Compound & Symmetry & System & Method & Remark & Result & measured \\
\hline
L10 PdAu & P4/mmm & - & rVV10 & - & average electron speed at the Fermi level 4.753 10⁵ m/s; polarization-averaged intraband plasma energy 6.092 eV; Drude ħω_p (ab-plane component) 6.255 eV; ω$_{p}$ ∥ c 5.753 eV; direction-averaged ρλ 10.01 10⁻¹⁶ Ω m²; in-plane ρλ product 8.971 10⁻¹⁶ Ω m² & - \\
cubic lithium iodide & - & at 2 GPa & r2SCAN & - & volume per atom 25.0 Å3/atom & LiI (Fm-3m) at ambient pressure: volume 27.00 Å³/atom (diffraction) \\
LiBGeSe$_{4}$ & I$\bar{4}$ & - & PET-OMat-S+D3(BJ) (machine-learned potential) & without LO-TO splitting & highest phonon wavenumber at q = 0 (without LO–TO splitting) 585 cm^-1 & - \\
calcite calcium carbonate & - & at 20 GPa & r2SCAN & doubtful & CBM effective mass 1.62 m_e & - \\
La$_{2}$PTe & P4/mmm & - & PBEsol & - & ρ$_{calc}$ 6.104 g/cc; average distance from each atom to its closest neighbor 3.094 Å; average distance between Te and its 6 nearest neighbours 3.096 Å; average distance between P and its 6 nearest neighbours 3.096 Å & - \\
Pt2Si & I4/mmm & at 4 GPa & PBEsol & - & volume per atom 15.0 Å3/atom & Pt2Si (I4/mmm) at ambient pressure: volume 15.49 Å³/atom (diffraction) \\
cubic SrF2 & Fm-3m & - & PET-OMat-S (machine-learned potential) & - & average lattice thermal conductivity at 300 K 6.285 W m⁻¹ K⁻¹; orientation-averaged phonon thermal conductivity at 300 K for isotopically pure material 6.292 W m⁻¹ K⁻¹ & thermal conductivity 8.07 W/(m K) (single crystal, 300 K) \\
dolomite CaMgC2O6 & R-3 & - & PET-OMAD-S (machine-learned potential) & - & C44 39.28 GPa; polycrystalline Poisson's ratio ν (Hill average) 0.293; isotropic aggregate V$_{P}$ 7.271 km s⁻¹; speed of sound (shear waves, polycrystal) 3.931 km s⁻¹; Debye temperature Θ$_{D}$ from the average sound velocity 594.1 K & C44 39.8 GPa (ultrasonic), Poisson's ratio 0.3 (dolomite, isotropic polycrystalline average), longitudinal speed of sound 7.34 km/s (dolomite, isotropic polycrystalline average), transverse speed of sound 4.12 km/s (dolomite), Debye temperature 602.5 K (single crystal, 298 K, from elastic constants, Hill average from single-crystal elastic constants, ultrasonic pulse) \\